O5V2 in P4122 was studied in r2SCAN+U, where its calculated band-gap energy equals 1.91 eV. In experiments on O5V2 (Pmmn), the band gap is 2.2 eV (indirect). Within r2SCAN+U+rVV10, the (001) surface plane of ordered W0.4Mo0.6O3 in P21 is found to have an IP of 8.06 eV. The (11-3) surface plane of ordered Ge0.4375Si0.5625 in P1 was studied in r2SCAN meta-GGA (remark: may be polar), where its surface energy equals 1.46 J/m^2. Within r2SCAN meta-GGA, LaO2Y in C2/m is found to have a volumetric mass density of 5.86 g/cm3, a cohesive energy Ec of 6.48 eV atom⁻¹ and a N(EF) of 0.303 per eV per atom. Within DFT (PBEsol), As6CsGe2Pd8Sr3 in P4/mmm is found to have a bulk modulus B0 of 57 GPa. Al2CuFe in Fm-3m was studied in r2SCAN meta-GGA, where its average volume per atom equals 12.6 Å³ per atom. S2SbSe2Sn in P-3m1 was studied in r2SCAN+rVV10, where its average volume per atom equals 24.8 Å³ per atom. Li2Mg22N7F25 in P4/mmm was studied in HSE06 hybrid DFT, where its calculated band-gap energy equals 4.43 eV. Within r2SCAN meta-GGA, OsPSb in P21/c is found to have a volumetric mass density of 10.52 g/cm3, an E_hull (compound itself excluded from the hull) of 78 meV/atom and a cohesive energy Ec of 4.91 eV atom⁻¹. Within r2SCAN meta-GGA, Li2O4Te in P4122 is found to have a volumetric mass density of 4.52 g/cm3, an E_hull (compound itself excluded from the hull) of -51 meV/atom and a cohesive energy Ec of 4.08 eV atom⁻¹. When Li2O4Te (P4122) is measured, the density is 4.48 g/cm³ (tetragonal, distorted inverse spinel, measured density). B4Hf2N3Sc3 in P63mc was studied in r2SCAN meta-GGA, where its elastic shear modulus equals 199 GPa and its elastic modulus (E) equals 463 GPa. orthorhombic F4GdK was studied in an estimate of Ce³⁺'s light (PBEsol ΔSCF and a learned potential's force constants, scaled to measurement), where its predicted energy of the 5d–4f luminescence of Ce³⁺ equals 4.07 eV. Within DD-r2SCANH with spin-orbit coupling, Cu2O7ThTi2 in C2/m is found to have a DD-r2SCANH minimum direct gap minus fundamental gap of 0.00 eV. Nb4O5 in P42/nmc was studied in r2SCAN meta-GGA, where its average volume per atom equals 11.9 Å³ per atom. Measurements on it find a volume of 11.83 Å³/atom (diffraction). NaO2Sb in C2/c was studied in r2SCAN meta-GGA, where its volumetric mass density equals 4.12 g/cm3 and its cohesive energy Ec equals 3.91 eV atom⁻¹. Bi30PbS8Se40Tc in P1 was studied in r2SCAN+rVV10, where its ΔEf equals -0.35 eV atom⁻¹. Within r2SCAN meta-GGA, LiHoSn2Te4 in Cmmm is found to have a ΔEf of -0.88 eV atom⁻¹. The (100) surface plane of O4UZn in Cmmm was studied in r2SCAN meta-GGA, where its IP equals 7.21 eV. Within r2SCAN meta-GGA, Ta2Ru8Ga7Ge in Amm2 is found to have a volumetric mass density of 11.27 g/cm3, an E_hull (compound itself excluded from the hull) of 36 meV/atom and a N(EF) of 0.19 per eV per atom. Within r2SCAN meta-GGA, Ba6Ca4O25V6 in P-3 is found to have an average volume per atom of 15.7 Å³ per atom. Within r2SCAN meta-GGA, MgWO4·H2O in C2/c is found to have an elastic shear modulus of 23 GPa and an elastic modulus (E) of 57 GPa. Within r2SCAN meta-GGA, the (314) surface of TlCuZn12S14 in P1 is found to have a surface energy of 0.54 J/m^2. Within HSE06 hybrid DFT, Li3MgNbO5 in P-1 is found to have a calculated min. direct gap of 5.59 eV and a calculated fundamental gap including spin–orbit effects of 5.44 eV. IrOs7Si4Ti4 in P-43m was studied in r2SCAN meta-GGA, where its ΔEf equals -0.68 eV atom⁻¹.